Simulation summary

Formula; Symmetry; System; Method; Remark; Result; expt.
PdV2O6; P-1; temperature: 300; Boltzmann equation in the hybrid HSE06; relaxed again into space group C2/m, with a volume 32% larger than its try's; "mean lattice thermal conductivity at 300 K by the Boltzmann equation in HSE06 5.32 W/(m K); lattice thermal conductivity in its worst direction at 300 K by the Boltzmann equation in HSE06 4.52 W/(m K); ratio of the best direction's lattice thermal conductivity to the worst's at 300 K by the Boltzmann equation in HSE06 1.40; mean width of the phonons, as a share of their frequency, in HSE06 at 300 K 2.5 %; share of the lattice thermal conductivity that is tunnelling between modes in HSE06 at 300 K 6.52 %"; -
corundum-type titanium(III) oxide; R3̄c; temperature: 300; Boltzmann equation in the hybrid HSE06; -; "mean lattice thermal conductivity at 300 K by the Boltzmann equation in HSE06 20.49 W/(m K); lattice thermal conductivity in its worst direction at 300 K by the Boltzmann equation in HSE06 18.91 W/(m K); ratio of the best direction's lattice thermal conductivity to the worst's at 300 K by the Boltzmann equation in HSE06 1.25; mean width of the phonons, as a share of their frequency, at 300 K by the Boltzmann equation in HSE06 0.95 %; share of the lattice thermal conductivity that is tunnelling between modes at 300 K by the Boltzmann equation in HSE06 1.65 %"; thermal conductivity 4.4 W/(m K) (corundum type, 298 K, lattice part)
tetragonal Ba₄OF₆; P4₂/nmc; temperature: 300; Boltzmann equation in the hybrid HSE06; -; "mean lattice thermal conductivity at 300 K by the Boltzmann equation in HSE06 3.08 W/(m K); lattice thermal conductivity in its worst direction at 300 K by the Boltzmann equation in HSE06 2.75 W/(m K); ratio of the best direction's lattice thermal conductivity to the worst's at 300 K by the Boltzmann equation in HSE06 1.18; mean width of the phonons, as a share of their frequency, at 300 K by the Boltzmann equation in HSE06 4.14 %; share of the lattice thermal conductivity that is tunnelling between modes at 300 K by the Boltzmann equation in HSE06 10.64 %"; -
rhombohedral KSc(CO₃)₂; R3̄; temperature: 300; Boltzmann equation in the hybrid HSE06; -; "mean lattice thermal conductivity at 300 K by the Boltzmann equation in HSE06 1.91 W/(m K); lattice thermal conductivity in its worst direction at 300 K by the Boltzmann equation in HSE06 0.79 W/(m K); ratio of the best direction's lattice thermal conductivity to the worst's at 300 K by the Boltzmann equation in HSE06 3.14; mean width of the phonons, as a share of their frequency, at 300 K by the Boltzmann equation in HSE06 5.27 %; share of the lattice thermal conductivity that is tunnelling between modes at 300 K by the Boltzmann equation in HSE06 17.28 %"; -
monoclinic yttrium calcium oxyborate; Cm; temperature: 300; Boltzmann equation in the hybrid HSE06; -; "mean lattice thermal conductivity at 300 K by the Boltzmann equation in HSE06 1.85 W/(m K); lattice thermal conductivity in its worst direction at 300 K by the Boltzmann equation in HSE06 1.66 W/(m K); ratio of the best direction's lattice thermal conductivity to the worst's at 300 K by the Boltzmann equation in HSE06 1.35; mean width of the phonons, as a share of their frequency, at 300 K by the Boltzmann equation in HSE06 5.30 %; share of the lattice thermal conductivity that is tunnelling between modes at 300 K by the Boltzmann equation in HSE06 33.00 %"; thermal conductivity 3.01 W/(m K) (single crystal, along Z, 293 K, along dielectric axis Z)
rhombohedral ordered Mg₀.₅Zn₀.₅TiO₃; R3; temperature: 300; Boltzmann equation in the hybrid HSE06; -; "mean lattice thermal conductivity at 300 K by the Boltzmann equation in HSE06 5.87 W/(m K); lattice thermal conductivity in its worst direction at 300 K by the Boltzmann equation in HSE06 5.29 W/(m K); ratio of the best direction's lattice thermal conductivity to the worst's at 300 K by the Boltzmann equation in HSE06 1.17; mean width of the phonons, as a share of their frequency, at 300 K by the Boltzmann equation in HSE06 2.83 %; share of the lattice thermal conductivity that is tunnelling between modes at 300 K by the Boltzmann equation in HSE06 9.93 %"; -
chalcopyrite zinc germanium phosphide; -; temperature: 300, grain: 20; Boltzmann equation in the hybrid HSE06; -; "mean lattice thermal conductivity at 300 K by the Boltzmann equation in HSE06 40.77 W/(m K); lattice thermal conductivity in its worst direction at 300 K by the Boltzmann equation in HSE06 40.13 W/(m K); ratio of the best direction's lattice thermal conductivity to the worst's at 300 K by the Boltzmann equation in HSE06 1.05; mean width of the phonons, as a share of their frequency, at 300 K by the Boltzmann equation in HSE06 0.73 %; share of the lattice thermal conductivity that is tunnelling between modes at 300 K by the Boltzmann equation in HSE06 0.45 %; mean lattice thermal conductivity in HSE06 at 300 K in grains of 20 nm 4.41 W/(m K)"; thermal conductivity 36 W/(m K) (chalcopyrite, single crystal)
orthorhombic Cu₂GeTe₂S; Cmc2₁; temperature: 300; Boltzmann equation in the hybrid HSE06; -; "mean lattice thermal conductivity at 300 K by the Boltzmann equation in HSE06 4.03 W/(m K); lattice thermal conductivity in its worst direction at 300 K by the Boltzmann equation in HSE06 3.67 W/(m K); ratio of the best direction's lattice thermal conductivity to the worst's at 300 K by the Boltzmann equation in HSE06 1.21; mean width of the phonons, as a share of their frequency, at 300 K by the Boltzmann equation in HSE06 2.33 %; share of the lattice thermal conductivity that is tunnelling between modes at 300 K by the Boltzmann equation in HSE06 2.33 %"; -
CuHg2InSe4; I-4; temperature: 300; Boltzmann equation in the hybrid HSE06; k-mesh untested; "mean lattice thermal conductivity at 300 K by the Boltzmann equation in HSE06 1.26 W/(m K); lattice thermal conductivity in its worst direction at 300 K by the Boltzmann equation in HSE06 1.23 W/(m K); ratio of the best direction's lattice thermal conductivity to the worst's at 300 K by the Boltzmann equation in HSE06 1.06"; -
orthorhombic Cu₂HgIn₂S₅; C222₁; temperature: 300; Boltzmann equation in the hybrid HSE06; -; "mean lattice thermal conductivity at 300 K by the Boltzmann equation in HSE06 2.09 W/(m K); lattice thermal conductivity in its worst direction at 300 K by the Boltzmann equation in HSE06 1.48 W/(m K); ratio of the best direction's lattice thermal conductivity to the worst's at 300 K by the Boltzmann equation in HSE06 1.71; mean width of the phonons, as a share of their frequency, in HSE06 at 300 K 3.1 %; share of the lattice thermal conductivity that is tunnelling between modes in HSE06 at 300 K 8.35 %"; -
orthorhombic Zn₂TiON₂; Cmc2₁; temperature: 300; Boltzmann equation in the hybrid HSE06; -; "mean lattice thermal conductivity at 300 K by the Boltzmann equation in HSE06 28.51 W/(m K); lattice thermal conductivity in HSE06 at 300 K in the worst direction 21.64 W/(m K); ratio of the lattice thermal conductivity in HSE06 at 300 K in the best direction to that in the worst 1.57; mean width of the phonons, as a share of their frequency, in HSE06 at 300 K 1.0 %; share of the lattice thermal conductivity that is tunnelling between modes at 300 K by the Boltzmann equation in HSE06 0.81 %"; -
monoclinic Mg₂CoTa₂O₈; C2/c; temperature: 300; Boltzmann equation in the hybrid HSE06; without scattering by spins; "mean lattice thermal conductivity at 300 K by the Boltzmann equation in HSE06 4.37 W/(m K); lattice thermal conductivity in its worst direction at 300 K by the Boltzmann equation in HSE06 3.78 W/(m K); ratio of the best direction's lattice thermal conductivity to the worst's at 300 K by the Boltzmann equation in HSE06 1.42"; -
orthorhombic CaAgAs; Pnma; temperature: 300; Boltzmann equation in the hybrid HSE06; -; "mean lattice thermal conductivity at 300 K by the Boltzmann equation in HSE06 1.31 W/(m K); lattice thermal conductivity in its worst direction at 300 K by the Boltzmann equation in HSE06 1.19 W/(m K); ratio of the best direction's lattice thermal conductivity to the worst's at 300 K by the Boltzmann equation in HSE06 1.29; mean width of the phonons, as a share of their frequency, at 300 K by the Boltzmann equation in HSE06 3.50 %; share of the lattice thermal conductivity that is tunnelling between modes at 300 K by the Boltzmann equation in HSE06 18.00 %"; -
monoclinic BeAl₂SiN₄; Pc; temperature: 300, grain: 20; Boltzmann equation in the hybrid HSE06; -; "mean lattice thermal conductivity at 300 K by the Boltzmann equation in HSE06 116.73 W/(m K); lattice thermal conductivity in its worst direction at 300 K by the Boltzmann equation in HSE06 104.01 W/(m K); ratio of the best direction's lattice thermal conductivity to the worst's at 300 K by the Boltzmann equation in HSE06 1.20; mean width of the phonons, as a share of their frequency, at 300 K by the Boltzmann equation in HSE06 0.22 %; share of the lattice thermal conductivity that is tunnelling between modes at 300 K by the Boltzmann equation in HSE06 0.16 %; mean lattice thermal conductivity in HSE06 at 300 K in grains of 20 nm 16.4 W/(m K)"; -
rhombohedral ZnGaAsS; R3m; temperature: 300; Boltzmann equation in the hybrid HSE06; -; "mean lattice thermal conductivity at 300 K by the Boltzmann equation in HSE06 19.91 W/(m K); lattice thermal conductivity in its worst direction at 300 K by the Boltzmann equation in HSE06 19.62 W/(m K); ratio of the best direction's lattice thermal conductivity to the worst's at 300 K by the Boltzmann equation in HSE06 1.02; mean width of the phonons, as a share of their frequency, at 300 K by the Boltzmann equation in HSE06 1.42 %; share of the lattice thermal conductivity that is tunnelling between modes at 300 K by the Boltzmann equation in HSE06 0.51 %"; -
chalcopyrite copper gallium sulfide; -; temperature: 300; Boltzmann equation in the hybrid HSE06; -; "mean lattice thermal conductivity at 300 K by the Boltzmann equation in HSE06 9.41 W/(m K); lattice thermal conductivity in its worst direction at 300 K by the Boltzmann equation in HSE06 9.05 W/(m K); ratio of the best direction's lattice thermal conductivity to the worst's at 300 K by the Boltzmann equation in HSE06 1.12; mean width of the phonons, as a share of their frequency, at 300 K by the Boltzmann equation in HSE06 3.25 %"; thermal conductivity 9.3 W/(m K) (295 K)
hexagonal BaHfSi₃O₉; P6̄c2; temperature: 300; Boltzmann equation in the hybrid HSE06; -; "mean lattice thermal conductivity at 300 K by the Boltzmann equation in HSE06 2.60 W/(m K); lattice thermal conductivity in its worst direction at 300 K by the Boltzmann equation in HSE06 2.15 W/(m K); ratio of the best direction's lattice thermal conductivity to the worst's at 300 K by the Boltzmann equation in HSE06 1.64; mean width of the phonons, as a share of their frequency, at 300 K by the Boltzmann equation in HSE06 1.72 %; share of the lattice thermal conductivity that is tunnelling between modes at 300 K by the Boltzmann equation in HSE06 10.45 %"; -
Hg4ZnS5; R3m; temperature: 300; Boltzmann equation in the hybrid HSE06; -; "mean lattice thermal conductivity at 300 K by the Boltzmann equation in HSE06 1.19 W/(m K); lattice thermal conductivity in its worst direction at 300 K by the Boltzmann equation in HSE06 0.87 W/(m K); ratio of the best direction's lattice thermal conductivity to the worst's at 300 K by the Boltzmann equation in HSE06 1.54; mean width of the phonons, as a share of their frequency, at 300 K by the Boltzmann equation in HSE06 6.57 %; share of the lattice thermal conductivity that is tunnelling between modes at 300 K by the Boltzmann equation in HSE06 14.02 %"; -
triclinic Gd₃CuO₆; P1̄; temperature: 300; Boltzmann equation in the hybrid HSE06; without scattering by spins; "mean lattice thermal conductivity at 300 K by the Boltzmann equation in HSE06 3.52 W/(m K); lattice thermal conductivity in its worst direction at 300 K by the Boltzmann equation in HSE06 2.96 W/(m K); ratio of the best direction's lattice thermal conductivity to the worst's at 300 K by the Boltzmann equation in HSE06 1.30"; -
tetragonal CuIn₂AsTe₂; I4̄m2; temperature: 300; Boltzmann equation in the hybrid HSE06; -; "mean lattice thermal conductivity at 300 K by the Boltzmann equation in HSE06 8.07 W/(m K); lattice thermal conductivity in its worst direction at 300 K by the Boltzmann equation in HSE06 5.91 W/(m K); ratio of the best direction's lattice thermal conductivity to the worst's at 300 K by the Boltzmann equation in HSE06 1.55; mean width of the phonons, as a share of their frequency, at 300 K by the Boltzmann equation in HSE06 1.35 %; share of the lattice thermal conductivity that is tunnelling between modes at 300 K by the Boltzmann equation in HSE06 0.82 %"; -
trisodium oxybromide antiperovskite; -; temperature: 300; Boltzmann equation in the hybrid HSE06; -; "mean lattice thermal conductivity at 300 K by the Boltzmann equation in HSE06 1.99 W/(m K); lattice thermal conductivity in its worst direction at 300 K by the Boltzmann equation in HSE06 1.99 W/(m K); ratio of the best direction's lattice thermal conductivity to the worst's at 300 K by the Boltzmann equation in HSE06 1.00; mean width of the phonons, as a share of their frequency, at 300 K by the Boltzmann equation in HSE06 5.53 %; share of the lattice thermal conductivity that is tunnelling between modes at 300 K by the Boltzmann equation in HSE06 11.87 %"; -
rhombohedral Bi2Te3; R-3m; temperature: 300; Boltzmann equation in the hybrid HSE06+D3; relaxed again to a c axis 7% shorter than its try's; "mean lattice thermal conductivity at 300 K by the Boltzmann equation in HSE06 2.19 W/(m K); lattice thermal conductivity in its worst direction at 300 K by the Boltzmann equation in HSE06 1.47 W/(m K); ratio of the best direction's lattice thermal conductivity to the worst's at 300 K by the Boltzmann equation in HSE06 1.73; mean width of the phonons, as a share of their frequency, at 300 K by the Boltzmann equation in HSE06 1.70 %; share of the lattice thermal conductivity that is tunnelling between modes at 300 K by the Boltzmann equation in HSE06 4.00 %"; thermal conductivity 2 W/(m K) (bulk)
Ac3BiO7; Cmcm; temperature: 300; Boltzmann equation in the hybrid HSE06; -; "mean lattice thermal conductivity at 300 K by the Boltzmann equation in HSE06 2.25 W/(m K); lattice thermal conductivity in its worst direction at 300 K by the Boltzmann equation in HSE06 1.72 W/(m K); ratio of the best direction's lattice thermal conductivity to the worst's at 300 K by the Boltzmann equation in HSE06 1.74; mean width of the phonons, as a share of their frequency, at 300 K by the Boltzmann equation in HSE06 5.38 %; share of the lattice thermal conductivity that is tunnelling between modes at 300 K by the Boltzmann equation in HSE06 18.10 %"; -
orthorhombic vanadium(III) oxychloride; Pmmn; temperature: 300; Boltzmann equation in the hybrid HSE06+D3; without scattering by spins; "mean lattice thermal conductivity at 300 K by the Boltzmann equation in HSE06 17.67 W/(m K); lattice thermal conductivity in its worst direction at 300 K by the Boltzmann equation in HSE06 2.46 W/(m K); ratio of the best direction's lattice thermal conductivity to the worst's at 300 K by the Boltzmann equation in HSE06 10.86"; -
HgZnSeS; R3m; temperature: 300; Boltzmann equation in the hybrid HSE06; -; "mean lattice thermal conductivity at 300 K by the Boltzmann equation in HSE06 3.39 W/(m K); lattice thermal conductivity in its worst direction at 300 K by the Boltzmann equation in HSE06 2.84 W/(m K); ratio of the best direction's lattice thermal conductivity to the worst's at 300 K by the Boltzmann equation in HSE06 1.29; mean width of the phonons, as a share of their frequency, at 300 K by the Boltzmann equation in HSE06 3.40 %; share of the lattice thermal conductivity that is tunnelling between modes at 300 K by the Boltzmann equation in HSE06 2.00 %"; -
wakefieldite (yttrium orthovanadate); -; temperature: 300; Boltzmann equation in the hybrid HSE06; -; "mean lattice thermal conductivity at 300 K by the Boltzmann equation in HSE06 8.91 W/(m K); lattice thermal conductivity in its worst direction at 300 K by the Boltzmann equation in HSE06 7.68 W/(m K); ratio of the best direction's lattice thermal conductivity to the worst's at 300 K by the Boltzmann equation in HSE06 1.48; mean width of the phonons, as a share of their frequency, at 300 K by the Boltzmann equation in HSE06 1.88 %"; thermal conductivity 9.5 W/(m K) (single crystal, along c, undoped, approximate literature average)
cubic ordered Mg₀.₇₅Cd₀.₂₅Te; P4̄3m; temperature: 300; Boltzmann equation in the hybrid HSE06; -; "mean lattice thermal conductivity at 300 K by the Boltzmann equation in HSE06 7.74 W/(m K); lattice thermal conductivity in its worst direction at 300 K by the Boltzmann equation in HSE06 7.74 W/(m K); ratio of the best direction's lattice thermal conductivity to the worst's at 300 K by the Boltzmann equation in HSE06 1.00; mean width of the phonons, as a share of their frequency, at 300 K by the Boltzmann equation in HSE06 0.97 %; share of the lattice thermal conductivity that is tunnelling between modes at 300 K by the Boltzmann equation in HSE06 1.22 %"; -
orthorhombic Ba2SiO4; Pnma; temperature: 300; Boltzmann equation in the hybrid HSE06; -; "mean lattice thermal conductivity at 300 K by the Boltzmann equation in HSE06 0.90 W/(m K); lattice thermal conductivity in its worst direction at 300 K by the Boltzmann equation in HSE06 0.80 W/(m K); ratio of the best direction's lattice thermal conductivity to the worst's at 300 K by the Boltzmann equation in HSE06 1.20; mean width of the phonons, as a share of their frequency, at 300 K by the Boltzmann equation in HSE06 7.09 %; share of the lattice thermal conductivity that is tunnelling between modes at 300 K by the Boltzmann equation in HSE06 41.10 %"; -
orthorhombic FeAs₄; C222₁; temperature: 300; Boltzmann equation in the hybrid HSE06; -; "mean lattice thermal conductivity at 300 K by the Boltzmann equation in HSE06 14.77 W/(m K); lattice thermal conductivity in its worst direction at 300 K by the Boltzmann equation in HSE06 13.19 W/(m K); ratio of the best direction's lattice thermal conductivity to the worst's at 300 K by the Boltzmann equation in HSE06 1.29; mean width of the phonons, as a share of their frequency, at 300 K by the Boltzmann equation in HSE06 0.35 %; share of the lattice thermal conductivity that is tunnelling between modes at 300 K by the Boltzmann equation in HSE06 0.46 %"; -
monoclinic MgBe₂Te₃; Cc; temperature: 300; Boltzmann equation in the hybrid HSE06; -; "mean lattice thermal conductivity at 300 K by the Boltzmann equation in HSE06 16.15 W/(m K); lattice thermal conductivity in its worst direction at 300 K by the Boltzmann equation in HSE06 15.36 W/(m K); ratio of the best direction's lattice thermal conductivity to the worst's at 300 K by the Boltzmann equation in HSE06 1.09; mean width of the phonons, as a share of their frequency, at 300 K by the Boltzmann equation in HSE06 0.50 %; share of the lattice thermal conductivity that is tunnelling between modes at 300 K by the Boltzmann equation in HSE06 0.69 %"; -
Sc3AlO6; R-3; temperature: 300; Boltzmann equation in the hybrid HSE06; -; "mean lattice thermal conductivity at 300 K by the Boltzmann equation in HSE06 17.19 W/(m K); lattice thermal conductivity in its worst direction at 300 K by the Boltzmann equation in HSE06 15.87 W/(m K); ratio of the best direction's lattice thermal conductivity to the worst's at 300 K by the Boltzmann equation in HSE06 1.12; mean width of the phonons, as a share of their frequency, at 300 K by the Boltzmann equation in HSE06 1.16 %; share of the lattice thermal conductivity that is tunnelling between modes at 300 K by the Boltzmann equation in HSE06 4.60 %"; -
beta-Sr2SiO4; P21/c; temperature: 300; Boltzmann equation in the hybrid HSE06; -; "mean lattice thermal conductivity at 300 K by the Boltzmann equation in HSE06 1.67 W/(m K); lattice thermal conductivity in its worst direction at 300 K by the Boltzmann equation in HSE06 1.40 W/(m K); ratio of the best direction's lattice thermal conductivity to the worst's at 300 K by the Boltzmann equation in HSE06 1.47; mean width of the phonons, as a share of their frequency, at 300 K by the Boltzmann equation in HSE06 3.54 %; share of the lattice thermal conductivity that is tunnelling between modes at 300 K by the Boltzmann equation in HSE06 25.92 %"; -